Computed values

compound, space group, experimental value, functional, result
monoclinic K3Bi2ScS6, C2/m, -, r2SCAN shifted to the HSE06 gap + spin-orbit coupling, calculated onset above band gap 0.28 eV; onset of direct absorption at 10 per μm 2.46 eV; direct absorption at 589 nm 0.055 per μm; efficiency of an ideal solar cell 0.5 μm thick by direct absorption 14.7 %
hexagonal CePd2Al3, P6/mmm, volume 18.08 Å³/atom (diffraction), r2SCAN meta-GGA, volume 18.1 Å³ per atom
orthorhombic AuSc7S5, Cmcm, -, r2SCAN meta-GGA, mean Bader basin volume (Au) 37.2 Å³; mean Bader basin volume (Sc) 11.9 Å³; mean Bader basin volume (S) 24.6 Å³
hexagonal Rb2NpSi3O9, P63/m, -, r2SCAN+U, "electrons per atom (filled shells, Si 3p) 0.9; band centre from the valence band top (filled shells, Si 3p) -5.32 eV; electrons per atom (filled shells, O 2p) 5.1; band centre from the valence band top (filled shells, O 2p) -3.52 eV"
rhombohedral Y4AgZnAl2, R-3m, -, r2SCAN meta-GGA, formation energy -0.40 eV per atom
rock-salt thorium(IV) carbide, Fm-3m, -, r2SCAN meta-GGA, mean Bader basin volume (Th) 20.9 Å³; mean Bader basin volume (C) 17.7 Å³
monoclinic Bi2(SO4)(TeO3)2, C2/c, -, r2SCAN meta-GGA, gap slope with pressure -28.6 meV/GPa; calculated gap slope with log volume 1.09 eV; hydrostatic bulk modulus 38.2 GPa
tetragonal Mg2IrPt, P4/mmm, -, r2SCAN meta-GGA, unscreened plasma energy of free electrons 6.29 eV; least unscreened plasma energy over polarisations 5.88 eV; lowest plasmon 16.41 eV; plasmonic quality −ε1/ε2 at 633 nm 0.73; sunlight absorbed by an opaque piece 29 %; daylight through a 10 nm film 28 %
orthorhombic Nb12AlSn3, Pmmm, -, r2SCAN meta-GGA, elastic constant (C11) 241 GPa; elastic constant (C12) 139 GPa; elastic constant (C13) 131 GPa; elastic constant (C22) 249 GPa; elastic constant (C23) 126 GPa; elastic constant (C33) 244 GPa
hexagonal YPdPtAl, P63mc, -, r2SCAN meta-GGA, elastic constant (C11) 195 GPa; elastic constant (C12) 114 GPa; elastic constant (C13) 86.6 GPa; elastic constant (C33) 169 GPa; elastic constant (C44) 46.5 GPa
rhombohedral Rb3Sc3NpS8, R-3m, -, r2SCAN+rVV10, nearest neighbours (Sc–S) 2.61 Å; nearest neighbours (Np–S) 2.69 Å; nearest neighbours (Rb–S) 3.29 Å
La2O2(O2), Immm, -, r2SCAN shifted to the HSE06 gap, onset of direct absorption at 1 per μm 5.39 eV; calculated onset above band gap 0.88 eV; onset of direct absorption at 10 per μm 6.08 eV; direct absorption at 589 nm 0.00 per μm; efficiency of an ideal solar cell 0.5 μm thick by direct absorption 0.0 %